formula	symmetry	system	theory	result	experiment
Al₂C₂Y	P3̄m1, trigonal	-	phonons alone in PBEsol, at 300 K	electron λ_mfp(300 K) 13.5 nm	-
Cu₄KSeTe₄	Immm, orthorhombic	-	DFT-r2SCAN	cell volume per atom 26.9 A^3/atom	-
CuP₄TlZn	I4̄m2, tetragonal	element: Tl	a learned potential, harmonic, on a structure that the potential relaxed and DFT didn't	MLIP-predicted lowest ω_opt(Γ) (< 0 if imaginary) 37 cm-1; MLIP highest zone-center phonon frequency without the non-analytical correction 499 cm-1; phonon ω_min over cell-doubling q (ML potential, < 0 if imaginary) 25 cm-1; imaginary soft-mode frequency from an ML potential (most negative value, 0 if none) 0 cm-1; phonon ω_max (MLIP) 499 cm-1; mean phonon frequency ⟨ω⟩ (MLIP) 210 cm-1	-
scheelite-type yttrium arsenate	-	-	DFT-HSE06	cell volume per atom 11.6 A^3/atom	YAsO4 (I41/amd): volume = 12.40 Å³/atom (diffraction)
Br₂CLa₂	R3̄m, rhombohedral	-	rev-vdW-DF2	crystal density 5.34 g/cc; decomposition energy (negative if stable) 155 meV per atom	-
SrO	Pm-3m	-	DFT-HSE06	enthalpy of formation -2.35 eV atom⁻¹	SrO (Fm-3m): formation enthalpy = -138.64 kcal/mol
BaSnTe₄Tl₂	I4̄2m, tetragonal	-	r2SCAN, of the electrons alone	birefringence 0.347; real part of the refractive index 3.300	-
Ba₂CuHg	Fm3̄m, cubic	-	DFT-r2SCAN	enthalpy of formation -0.20 eV atom⁻¹	-
ordered Rb₀.₂₅Li₀.₇₅Cl	Pmmm, orthorhombic	-	DFT-HSE06	calculated minimum direct band gap 6.40 eV	-
HgLi₂Na₆	P4/nmm, tetragonal	-	DFT-r2SCAN	cell volume per atom 30.3 A^3/atom	-
TlSbS₂ (thallium antimony sulfide)	P1̄, triclinic	-	DFT-r2SCAN	crystal density 5.51 g/cc; decomposition energy (negative if stable) 35 meV per atom; cohesive energy per atom 3.02 eV atom⁻¹	TlSbS2 (weissbergite, P-1): density = 6.1 g/cm³ (X-ray)
Ca2HfO4	Pbam	-	DFT-r2SCAN	averaged effective mass of the heavier carrier type (electron or hole) 2.74 m₀; ratio of the larger to the smaller of the average electron and hole effective masses 3.81	-
AgPRb₂	Cmcm, orthorhombic	-	r2SCAN+rVV10	crystal density 4.23 g/cc; decomposition energy (negative if stable) -55 meV per atom; cohesive energy per atom 2.51 eV atom⁻¹	-
LiSbSn	F4̄3m, cubic	-	DFT-r2SCAN	cell volume per atom 24.1 A^3/atom	-
BaH₈Mg₂Pd	P3̄m1, trigonal	-	r2SCAN+rVV10	net spin moment 0.00 μB/atom	-
O₆ScTaTi	Cmmm, orthorhombic	-	DFT-r2SCAN	cell volume per atom 11.3 A^3/atom	-
BaZnO₂ (barium zincate)	P3₁21, trigonal	-	DFT-r2SCAN	crystal density 5.80 g/cc; decomposition energy (negative if stable) -11 meV per atom; cohesive energy per atom 4.56 eV atom⁻¹	-
Zn2AlTaN4	I-4	temperature: 300, grain: 20	Boltzmann equation in PBEsol	isotropic average of κph at T = 300 K from the Peierls-Boltzmann equation at the PBEsol level 44.56 W/m-K; κL (PBEsol, 300 K, grain size 20 nm) 5.10 W/m-K	-
Br₅CsGe₂	Cm, monoclinic	-	HSE06+D3	calculated bandgap 2.06 eV	-
CaF₆Ni	Fm3̄m, cubic	temperature: 300	PET-OMat, anharmonic (SCPH) (on a structure that the potential relaxed and DFT didn't)	static frequency of the softest supercell mode at 300 K from SCPH with an MLIP -37 cm-1; lowest static phonon frequency among unit-cell-doubling modes at 300 K from SCPH using a machine-learning interatomic potential -36 cm-1; σ^A(300 K) from SCPH using an ML potential 0.34; temperature above which the structure is dynamically stable by SCPH with a machine-learning interatomic potential 1070 K	-
SnI₄ (tin(IV) iodide)	P4̄3m, cubic	-	r2SCAN+rVV10	net spin moment 0.00 μB/atom	-
GeIr2Se3	R-3	no spin	r2SCAN+rVV10	cell volume per atom 17.9 A^3/atom	-
AlMg₂Si₃	P4/mmm, tetragonal	-	DFT-r2SCAN	net spin moment 0.00 μB/atom	-
CuF₆IrRb₂	Fm3̄m, cubic	-	DFT-HSE06	calculated minimum direct band gap 2.74 eV	-